{"formula": "Hf4Au2Zn", "sg": "Cmmm, orthorhombic", "xc": "r²SCAN", "average volume per atom [Å3/atom]": 19.0}
{"formula": "Sc3GeTe", "sg": "P4/nmm, tetragonal", "xc": "r²SCAN", "G [GPa]": 48, "elastic modulus (E) [GPa]": 119}
{"formula": "ScZr2Ir3SnTe2", "sg": "Cm", "xc": "r²SCAN+rVV10", "average volume per atom [Å3/atom]": 21.0}
{"formula": "Yb4SiTe2", "sg": "I-42d", "xc": "r²SCAN", "bulk elastic modulus [GPa]": 45}
{"formula": "Tl2Ti5O11", "sg": "C2/m", "xc": "r²SCAN+U+rVV10", "magnetic moment [μ_B/atom]": 0.00}
{"formula": "lithium ditungstate", "sg": "P-1, triclinic", "xc": "GW (G0W0@r²SCAN)", "theoretical energy gap [eV]": 5.96, "measured": "optical gap = 4.03 eV (powder, absorption onset in UV-Vis diffuse reflectance)"}
{"formula": "Mg2Zr6N9", "sg": "C2/m, monoclinic", "xc": "r²SCAN", "bulk elastic modulus [GPa]": 203}
{"formula": "scandium monosilicide", "sg": "I4_1/amd, tetragonal", "xc": "r²SCAN", "average volume per atom [Å3/atom]": 18.0}
{"formula": "zinc(II) iodide", "sg": "P1, triclinic", "case": "Te on the I site", "xc": "the study of a defect in HSE06 (on r²SCAN+rVV10's structures)", "HSE06 donor charge transition level below the conduction band minimum [eV]": 2.85, "defect acceptor ionization energy EA − EV calculated with HSE06 [eV]": 0.70, "HSE06 depth of the defect's deepest level from the nearer band edge [eV]": 0.70}
{"formula": "Hf16AgC12S8(001) slab", "sg": "P2/m, monoclinic", "xc": "r²SCAN", "F adsorption energy (r2SCAN) [eV]": 1.35}
{"formula": "SrMg23O24", "sg": "Fmmm, orthorhombic", "xc": "HSE06", "average volume per atom [Å3/atom]": 9.6}
{"formula": "Sc7As3Se", "sg": "P4/nmm, tetragonal", "xc": "r²SCAN", "G [GPa]": 58, "elastic modulus (E) [GPa]": 143}
{"formula": "Ga3Se4(100) slab", "sg": "P-43m, cubic", "xc": "RPBE", "remark": "relaxed again to a volume 11% larger than its try's", "RPBE ΔE_ads(*H) [eV]": 0.70, "energy of adsorption of OH (GGA-RPBE) [eV]": 0.47, "H adsorption energy minus OH adsorption energy (RPBE) [eV]": 0.22}
{"formula": "(As4S4)(S8)4", "sg": "C222, orthorhombic", "case": "P on the S site", "xc": "r²SCAN+rVV10, against HSE06's band edges", "acceptor ionization energy ΔEA from the valence band edge [eV]": 1.42, "deepest defect level measured from the nearest band edge [eV]": 1.21, "acceptor PL peak energy [eV]": 1.25, "classical capture barrier [eV]": 2.37}
{"formula": "SrLu2Ga2OS6", "sg": "P312, trigonal", "xc": "HSE06", "theoretical energy gap [eV]": 3.00}
{"formula": "Na4MoO4Te", "sg": "P-42m, tetragonal", "xc": "r²SCAN+rVV10", "formation energy per atom [eV/atom]": -1.81}
{"formula": "beta-K2Te2", "sg": "P63/mmc", "xc": "r²SCAN+rVV10", "ρ_calc [g/cc]": 3.41, "cohesion energy [eV/atom]": 2.71}
{"formula": "NaSr2BiTe(111) slab", "sg": "P4/nmm, tetragonal", "xc": "r²SCAN+rVV10", "specific surface energy [J m-2]": 0.50}
{"formula": "Y3W2SbO12", "sg": "P2, monoclinic", "xc": "r²SCAN, harmonic", "softest optical mode frequency at the Γ point (r2SCAN, negative for an unstable mode) [1/cm]": 37, "highest zone-centre mode frequency from r²SCAN, neglecting LO–TO splitting [1/cm]": 850, "softest cell-doubling zone-boundary phonon in r2SCAN (imaginary frequencies given as negative) [1/cm]": 22, "r²SCAN minimum phonon frequency (negative if imaginary, otherwise set to 0) [1/cm]": 0, "ω_max (r2SCAN) [1/cm]": 858, "phonon DOS centroid (r2SCAN) [1/cm]": 351}
{"formula": "orthorhombic perovskite barium zirconium trisulfide", "case": "start: r²SCAN", "xc": "GW (G0W0@r²SCAN)", "theoretical energy gap [eV]": 1.91, "measured": "band gap = 1.81 eV (distorted perovskite, ceramic, 300 K, photoluminescence)"}
{"formula": "VO2", "sg": "C2/m", "xc": "r²SCAN", "ρ_calc [g/cc]": 3.79, "decomposition energy ΔEd (compound minus competing phases) [meV per atom]": 40, "cohesion energy [eV/atom]": 6.05, "density of states at the Fermi level [per eV per atom]": 0.16, "measured": "VO2 (P21/c): density = 4.65 g/cm³ (specific gravity), cohesive energy = 5.96 eV per atom (heats of formation)"}
{"formula": "LaRuSi3", "sg": "I4mm", "xc": "r²SCAN", "average energy of a set of vacancies [eV]": 2.02}
{"formula": "CeCoSn2", "sg": "P2_1/m, monoclinic", "xc": "r²SCAN", "formation energy per atom [eV/atom]": -0.46}
{"formula": "cadmium metagermanate", "sg": "C2/c, monoclinic", "xc": "HSE06", "theoretical smallest direct gap [eV]": 3.48, "theoretical electronic band gap Eg with SOC included [eV]": 3.32, "ρ_calc [g/cc]": 5.86, "decomposition energy ΔEd (compound minus competing phases) [meV per atom]": 1, "measured": "density = 5.7 g/cm³ (diopside type, direct density measurement)"}
{"formula": "Fe3CoSi4(10-11) slab", "sg": "R3, rhombohedral", "xc": "r²SCAN", "specific surface energy [J m-2]": 2.13}
{"formula": "tetragonal beta-bismuth sesquioxide", "case": "pH: 7", "xc": "a Pourbaix diagram (r²SCAN, with tabulated energies of ions and oxides)", "Gibbs free energy relative to the stable Pourbaix phases at 0 V and pH 7 [eV/atom]": 0.46, "dissolved plus gaseous atom fraction on an O- and H-free basis (pH = 7, E = 0 V) [%]": 0.00, "volume ratio of oxygen-containing solid products to the parent phase at pH 7 and 0 V": 0.0}
{"formula": "La2Hf3N6", "sg": "C2/m, monoclinic", "case": "He interstitial defect", "xc": "r²SCAN", "He binding energy (one added atom) [eV]": -0.37, "ΔV_rel(He_i) [Å^3]": 1.1, "change in total magnetic moment of the cell on adding one He atom [Bohr magnetons]": 0.00}
{"formula": "samarium(III) metaphosphate", "sg": "C222_1, orthorhombic", "xc": "r²SCAN+rVV10", "ρ_calc [g/cc]": 3.82, "decomposition energy ΔEd (compound minus competing phases) [meV per atom]": -8}
{"formula": "cubic zinc telluride", "xc": "r²SCAN+rVV10", "ρ_calc [g/cc]": 5.70, "decomposition energy ΔEd (compound minus competing phases) [meV per atom]": -363, "cohesion energy [eV/atom]": 2.63, "measured": "density = 5.641 g/cm³ (sphalerite type, 298 K, X-ray diffraction), cohesive energy = 2.4 eV per atom"}
{"formula": "Ac2Th2O7", "sg": "Fd-3m, cubic", "xc": "HSE06", "theoretical smallest direct gap [eV]": 3.87}
{"formula": "GeMoO4", "sg": "P21212", "case": "(101) surface", "xc": "r²SCAN+U", "ionization potential (IP) [eV]": 6.17}
{"formula": "Ca2Th3Ge3C", "sg": "P63/mcm", "case": "(10-12) surface", "xc": "r²SCAN", "specific surface energy [J m-2]": 1.11}